Computed values

Task: estimate the r2SCAN result for tetragonal tantalum dioxybromide (space group P4/mmm) (remark: doubtful: it includes the strain energy of another functional's geometry).
Answer: ΔH<sub>f</sub> -2.3 eV/atom

Q: What does LDA give for orthorhombic RbVMnO<sub>6</sub> (space group Imma)?
A: The volume is 12 Å3/atom.

Task: estimate the r2SCAN result for orthorhombic Hf<sub>2</sub>CSi (space group Pmmn) (at 3 GPa).
Answer: lattice constant a 3.241 angstrom, b-axis lattice constant 5.076 angstrom, lattice parameter c 7.482 angstrom, crystal density 10.71 g/cm^3, average nearest-neighbor distance 2.334 angstrom and mean Hf-site bond distance (CN = 2) 2.255 angstrom

Q: What does PBE give for hcp indium (space group P6<sub>3</sub>/mmc)?
A: The c<sub>13</sub> is 27.76 GPa, the c<sub>33</sub> is 44.70 GPa, the c<sub>44</sub> is 1.89 GPa, the Poisson's ratio (Voigt–Reuss–Hill average) is 0.450, the polycrystalline longitudinal elastic wave velocity v<sub>l</sub> is 2.381 km/s and the shear sound speed (polycrystalline) is 0.718 km/s.
When In (A6 (tetragonal), I4/mmm) is measured, the Poisson's ratio is 0.455. When In (I4/mmm) is measured, the longitudinal speed of sound is 2.46 km/s (298 K) and the transverse speed of sound is 0.74 km/s (293 K).

Task: estimate the WC result for rhombohedral SnGe<sub>6</sub>Si (space group R3m) (+2% biaxial strain in (11-20), no Poisson relaxation).
Answer: electronic DOS in a window of about ±0.2 eV centered on the Fermi energy 0.044 states/eV per atom, elastic strain energy 9.251 meV atom⁻¹ and ⟨σ<sub>∥</sub>⟩ (tension positive) 2.786 GPa

Task: estimate the MACE-MPA-0 (machine-learned potential) result for Li16Ta2P8O (space group R-3).
Answer: volume 16 Å3/atom

Q: What does LDA give for rhombohedral dicalcium nitride (space group R-3m) (at 3 GPa)?
A: The electronic DOS in a window of about ±0.2 eV centered on the Fermi energy is 0.324 states/eV per atom and the mean Fermi speed is 4.268 10⁵ m/s.

Task: estimate the PBE result for a sheet of As2STe2 (remark: doubtful).
Answer: ionisation energy 5.9 eV

Q: What does LDA give for monoclinic Y<sub>3</sub>Sc<sub>2</sub>InN<sub>6</sub> (space group Cm) (-2.25% biaxial strain in (010), no Poisson relaxation)?
A: The harmonic average of the effective mass of holes over crystal directions is 0.568 mₑ.

Q: What does RPBE give for MgTeO (space group R3)?
A: The harmonic average of the effective mass of holes over crystal directions is 0.603 mₑ.

Task: estimate the LDA result for In2SeS (space group R3m).
Answer: conduction-band effective mass 0.08 mₑ

Q: What does PBE give for KCrSb4 (space group Pnma)?
A: The maximum site-projected spin moment is 2.950 Bohr magnetons.

Task: estimate the rigid-ion Morse (force field) result for Zr3TiO8 (space group P-4m2) (at 5 GPa) (remark: doubtful).
Answer: volume 11 Å3/atom

Task: estimate the MACE-MPA-0+D3(BJ) (machine-learned potential) result for cubic CdAl<sub>2</sub>Te<sub>4</sub> (space group Fd-3m).
Answer: volume 29 Å3/atom

Task: estimate the WC result for rutile tungsten dioxide.
Answer: electronic DOS in a window of about ±0.2 eV centered on the Fermi energy 0.295 states/eV per atom

Q: What does MACE-MPA-0+D3(BJ) (machine-learned potential) give for rhombohedral AlCdInO<sub>4</sub> (space group R3m)?
A: The ΔH<sub>f</sub> is -2.1 eV/atom.

Q: What does PBE give for trigonal InBNP (space group P3m1)?
A: The minimum optical phonon frequency ω<sub>min</sub> at the Γ point (imaginary modes negative) is 129.8 cm-1.

Task: estimate the MACE-MPA-0 (machine-learned potential) result for C40 tantalum disilicide (ε<sub>biax</sub> = -2.25% in the (11-20) plane).
Answer: elastic strain energy 28.84 meV atom⁻¹ and ⟨σ<sub>∥</sub>⟩ (tension positive) -14.84 GPa

Q: What does r2SCAN give for orthorhombic HfZr<sub>3</sub>O<sub>8</sub> (space group C222) (ε<sub>biax</sub> = +3% in the (100) plane) (remark: doubtful)?
A: The harmonic average of the effective mass of holes over crystal directions is 2.030 mₑ.

Task: estimate the WC result for Cu2SnS3 (space group Cc) (-2.4% biaxial strain in the (001) plane).
Answer: volume 19 Å3/atom
In the lab, unstrained Cu2SnS3 (Cc) shows a volume of 20.11 Å³/atom (diffraction).

Task: estimate the SCAN result for AgNbO3 (space group R3c).
Answer: calculated band-gap energy 2.3 eV
In experiments on AgNbO3 (phase not stated), the band gap is 2.86 eV.

Task: estimate the r2SCAN result for GaAl7P8 (space group Pm) (-2% uniaxial strain along [010]).
Answer: conduction-band effective mass 0.33 mₑ

Q: What does PBE+D3(BJ) give for alpha-platinum(IV) oxide (space group P-3m1) (ε<sub>biax</sub> = +3.6% in the (0001) plane) (remark: without LO-TO splitting)?
A: The highest optical phonon frequency at Γ is 519 cm-1.
In the lab, unstrained PtO2 (α, P-3m1) shows a highest zone-centre phonon of 560 cm⁻¹ (Eg, highest of Raman-active modes only, Raman scattering).

Task: estimate the r2SCAN result for monoclinic BiScN<sub>2</sub> (space group C2/m).
Answer: harmonic average of the effective mass of holes over crystal directions 0.394 mₑ